Simulation summary

| crystal | symmetry | system | method | volume [Å^3/atom] | expt. |
|---|---|---|---|---|---|
| CaSn2S3 | No. 164 | - | DFT (LDA) | 23.0 | - |
| In3P2As | No. 44 | - | DFT-r2SCAN | 26.6 | - |
| NaCaLaCl6 | No. 143 | - | vdW-DF | 24.9 | - |
| AlGa3AsSb3 | No. 25 | - | DFT-PBEsol | 27.1 | - |
| CsKIn2Pb2 | No. 99 | - | SOGGA | 36.4 | - |
| SnZrS3Se | No. 8 | - | r²SCAN+D3(BJ)-ATM | 24.2 | - |
| indium disilicate (In2Si2O7) | No. 12 | [010] axis strained uniaxially by -0.8% | DFT-PBEsol | 12.0 | unstrained In2Si2O7 (C2/m): volume = 11.89 Å³/atom (300 K, diffraction) |
| RbClF2 | R-3m | - | MS1 | 26.9 | - |